1. IrGaGe (F-43m): vdW-DF3-opt2 computed E_g 0.00 eV
2. KSmSe2 (R-3m): DFT-LDA computed E_g 0.00 eV
3. SbF3 (Swarts reagent) (Ama2), at 0.5 GPa: MS1 computed E_g 4.66 eV; vs experiment: SbF3 (Ama2) at ambient pressure: optical gap = 4.3 eV (UV-vis-NIR absorption edge)
4. CsLaIn2I6 (R3), +1.6% isotropic strain within the (0001) plane: DFT (PBEsol) computed E_g 2.05 eV